First-principles data

Q: What does PBEsol give for LiSr2Pd2 (Immm)?
A: The resistivity of a square wire of width 8 nm at 300 K is 17.4 uOhm cm.

Task: estimate the r2SCAN result for NaIrS2 (R-3m).
Answer: formation enthalpy -0.85 eV/atom

Task: estimate the HSE06 result for Na2Zn(CO3)2 (R-3).
Answer: calculated direct band gap 6.37 eV

Task: estimate the r2SCAN+rVV10 result for HgAlS2 (P2_1/c).
Answer: lowest zone-centre optical mode frequency 33 cm⁻¹ and maximum phonon frequency ω_max at Γ (with NAC) 511 cm⁻¹

Q: What does r2SCAN+rVV10 give for Ti3PtN (I4/mcm)?
A: The ρ is 8.67 g/cm3, the energy above the lowest-energy combination of other phases is -45 meV atom⁻¹, the cohesion energy is 6.52 eV/atom and the total DOS at the Fermi energy is 0.48 per eV per atom.

Q: What does r2SCAN give for CaNiPt2Al2 (Cmmm)?
A: The volume is 16.6 Å³/atom.

Q: What does r2SCAN+rVV10 give for LiNbO3-type MgTiO3 (R3c)?
A: The volume is 10.1 Å³/atom.
Measurements on MgTiO3 (R-3) find a volume of 10.25 Å³/atom (diffraction).

Task: estimate the HSE06 result for niobium trisulfide-I.
Answer: calculated direct band gap 1.43 eV
As measured, NbS3 (type II, P21/m) has a band gap of 0.38 eV (Peierls gap 2Δ of the charge-density-wave state).

Task: estimate the r2SCAN, from the optical spectrum result for Hf3CN2 (P-3m1).
Answer: Drude plasma frequency 7.42 eV

Q: What does r2SCAN give for YRh2Zn3 (Cmmm)?
A: The ρ is 8.29 g/cm3, the cohesion energy is 3.81 eV/atom and the total DOS at the Fermi energy is 0.418 per eV per atom.

Task: estimate the r2SCAN result for Sr2AgO3 (Immm) (element: O).
Answer: mean screening shift of the O 1s core level 0.36 eV

Q: What does r2SCAN give for LiSc2O3 (Cmmm)?
A: The formation enthalpy is -3.21 eV/atom.

Q: What does r2SCAN+rVV10 give for HgReO4 (P21/c) (remark: or more)?
A: The heaviest principal electron mass is 50 m_0.

Task: estimate the r2SCAN+D4 result for SiICl (P2_1/m).
Answer: formation enthalpy -0.74 eV/atom

Task: estimate the r2SCAN result for NbZn2 (Fd-3m).
Answer: total magnetic moment per atom 0.00 Bohr magnetons per atom

Q: What does r2SCAN give for MgHgCd (P4mm)?
A: The formation enthalpy is -0.11 eV/atom.

Task: estimate the phonons alone in PBEsol, at 300 K result for CaTi2N3 (P-3m1).
Answer: electron mean free path at 300 K 3.2 nm

Task: estimate the G₀W₀@r2SCAN (with r2SCAN's spin-orbit coupling added) result for Ca2ScAsO6 (R-3).
Answer: calculated direct bandgap E_g,dir (G0W0 with SOC) 6.44 eV and calculated difference between the direct and fundamental band gaps (G0W0+SOC) 0.00 eV

Q: What does r2SCAN+rVV10, from the Fermi surface give for thorium monoantimonide (Fm-3m)?
A: The mean plasma frequency is 4.93 eV.

Task: estimate the r2SCAN with spin-orbit coupling result for TlAlTe2 (I4/mcm).
Answer: spin splitting at the top of the valence band with the r2SCAN meta-GGA 0.000 meV, valence-band-edge Rashba constant calculated with r²SCAN 0.00 eV Å, CB-edge spin splitting Δ_c from r2SCAN 0.000 meV, CBM Rashba splitting parameter calculated with r²SCAN 0.00 eV Å and valence-band-edge valley splitting calculated with r²SCAN 0.000 meV

Q: What does r2SCAN+rVV10 give for Rb2SiSb2 (Ibam) (remark: without LO-TO splitting)?
A: The maximum zone-center phonon frequency (no LO-TO splitting) is 364 cm⁻¹.

Task: estimate the r2SCAN result for PbTh2O2 (I4/mmm).
Answer: volume 21.1 Å³/atom

Q: What does r2SCAN+rVV10 give for ThPdBi (F-43m)?
A: The volume is 26.7 Å³/atom.

Task: estimate the r2SCAN result for Mg2RhB6 (Cmmm) (remark: metallic, and in good metals electrons carry most of the heat).
Answer: mean sound velocity (Debye average) 6.16 km s⁻¹, highest acoustic velocity v_max over all propagation directions 10.52 km s⁻¹, minimum sound velocity over all directions 4.29 km s⁻¹, acoustic impedance Z (polycrystal) 39.8 MRayl and minimum lattice thermal conductivity at 300 K (Cahill model) 1.69 W/mK